Calculated properties

Compound & Symmetry & System & measured & Method & Remark & Highest optical phonon frequency at Γ [1/cm] \\
\hline
hexagonal HfBC & P6$_{3}$/mmc & - & - & GGA-PBEsol & without LO-TO splitting & 846 \\
orthorhombic ordered In$_{0.5}$Al$_{0.5}$As$_{0.5}$Sb$_{0.5}$ & Pmm2 & uniaxial strain ε = +1.2% along [010] & - & GGA-PBEsol & without LO-TO splitting & 328 \\
tetragonal ordered CuGa$_{0.5}$Al$_{0.5}$Se$_{2}$ & I-4 & +1.8% [110]/[001] shear strain & - & r²SCAN & without LO-TO splitting & 351 \\
In2Ga3P4Sb & R3m & +0.8% biaxial strain in the (0001) plane & - & GGA-PBEsol & without LO-TO splitting & 357 \\
CuAlBi & P63mc & - & - & HSE & without LO-TO splitting & 230 \\
trigonal Sn$_{2}$HfBa$_{3}$O$_{9}$ & P-3m1 & - & - & PET-MAD-S 1.6 (machine-learned potential) & without LO-TO splitting & 782 \\
hexagonal titanium monoselenide & P6$_{3}$/mmc & uniaxial strain ε = +1% along [0001] & - & GGA-PBEsol & without LO-TO splitting & 268 \\
orthorhombic CsLi$_{2}$Cl$_{3}$ & Immm & - & - & HSE & without LO-TO splitting & 346 \\
cubic Cu$_{4}$AgRh & F-43m & - & - & HSE & without LO-TO splitting & 349 \\
monoclinic GaAlIn₄P₂As₄ & Cm & -0.75% equibiaxial strain in (001) & - & GGA-PBEsol & without LO-TO splitting & 354 \\
SrCu2SiS4 & I-42m & +2.4% biaxial strain in the (001) plane & - & r²SCAN & without LO-TO splitting & 512 \\
LiRh2Mg & Fm-3m & - & - & GGA-PBEsol & without LO-TO splitting & 422 \\
monoclinic CdPbBaO$_{2}$Br$_{2}$ & Cm & - & - & HSEsol & without LO-TO splitting & 521 \\
tetragonal Ga$_{2}$RhRu & P4/mmm & - & - & PET-OMat-S (machine-learned potential) & without LO-TO splitting & 244 \\
cubic PbCuSc & F-43m & cell parameters taken from ScAuPb & - & PET-MAD-S 1.6 (machine-learned potential) & without LO-TO splitting & 157 \\
tetragonal GaYO$_{2}$S & P4mm & - & - & HSE & without LO-TO splitting & 573 \\
arsenopyrite-type RuSbTe & - & - & - & r²SCAN & without LO-TO splitting & 255 \\
trigonal Ru$_{2}$SrO$_{6}$ & P-31m & - & highest zone-centre phonon = 632.5 cm⁻¹ (layered hexagonal, Ru honeycomb, powder, 300 K, polarized Raman) & GGA-PBEsol & without LO-TO splitting & 653 \\
monoclinic Zr$_{3}$Zn$_{2}$O$_{8}$ & C2/m & - & - & PBE0 & without LO-TO splitting & 677 \\
CdAg2ZrS4 & I-4 & on the lattice of CdAg2TiS4 & - & PET-OMat-S (machine-learned potential) & without LO-TO splitting & 366 \\
orthorhombic ordered Sn$_{0.125}$Si$_{0.875}$ & Cmm2 & - & - & PET-OMAD-S (machine-learned potential) & without LO-TO splitting & 493 \\
tetragonal NiMnSi$_{4}$ & P4/mmm & - & - & MACE-MPA-0 (machine-learned potential) & without LO-TO splitting & 415 \\
orthorhombic Al$_{2}$S$_{2}$Se & Imm2 & - & - & r²SCAN & without LO-TO splitting & 446 \\
cubic AlZnAgSc & F-43m & (001) in-plane biaxial strain of +2% & - & GGA-PBEsol & without LO-TO splitting & 251 \\